ordered Hf0.5Ti0.5In0.5Al0.25Ga0.25 (Pmm2, orthorhombic) (1 + 1 superlattice) was studied in r2SCAN+SOC, where its average volume per atom equals 18.6 Å3/atom. Measurements on NbAs2 (C2/m) find a volume of 18.01 Å³/atom (295 K, diffraction). niobium diarsenide (C2/m, monoclinic) was studied in PET-MAD-S 1.6 (machine-learned potential), where its average volume per atom equals 18.4 Å3/atom. Within r2SCAN, niobium vanadium carbide (NbVC2) (P4/mmm, tetragonal) (1 + 1 superlattice) is found to have an average volume per atom of 10.2 Å3/atom. In experiments on CaF2 (Fm-3m), the volume is 13.59 Å³/atom (diffraction). Within PET-MAD-S 1.6 (machine-learned potential), alpha-calcium fluoride is found to have an average volume per atom of 13.5 Å3/atom. Within PET-OMat-S (machine-learned potential), ordered Ba0.5Ca0.5Mg0.75Cd0.25 (Fmmm, orthorhombic) (1 + 1 superlattice) is found to have an average volume per atom of 35.4 Å3/atom. Within r2SCAN, tantalum ruthenium germanide (TaRuGe) (Pnma, orthorhombic) is found to have an average volume per atom of 15.3 Å3/atom. Within PBEsol, HfFeIr2Co2Al2 (P-4m2, tetragonal) is found to have an average volume per atom of 13.5 Å3/atom. the W-Pd-Au compound WPd2Au (R-3m, rhombohedral) was studied in r2SCAN, where its average volume per atom equals 15.7 Å3/atom. the Ti-V-Mo-Fe compound Ti3V3MoFe (R-3, rhombohedral) (2 + 2 superlattice) was studied in PBEsol, where its average volume per atom equals 14.0 Å3/atom. tantalum titanium silicide (TaTiSi4) (F222, orthorhombic) (1 + 1 superlattice) was studied in SOGGA, where its average volume per atom equals 13.9 Å3/atom. Within PET-OMAD-S (machine-learned potential), ordered Hf2Zr0.5Ti0.5N (Cmmm, orthorhombic) (1 + 1 superlattice) is found to have an average volume per atom of 16.6 Å3/atom. the Ca-Au-Sn compound CaAu2Sn2 (C2/m, monoclinic) was studied in HSE12s, where its average volume per atom equals 24.6 Å3/atom. Experiment gives TaN (P-6m2) a volume of 10.78 Å³/atom (diffraction). Within PET-MAD-S 1.6 (machine-learned potential), theta-tantalum nitride is found to have an average volume per atom of 10.7 Å3/atom. Within r2SCAN+rVV10, rhenium ditelluride (P63/mmc, hexagonal) is found to have an average volume per atom of 26.5 Å3/atom. ZnGePSb (Cc, monoclinic) was studied in PBEsol, where its average volume per atom equals 23.5 Å3/atom. Within r2SCAN, InGaAs2 (P3m1) (3 + 3 superlattice) is found to have an average volume per atom of 25.6 Å3/atom.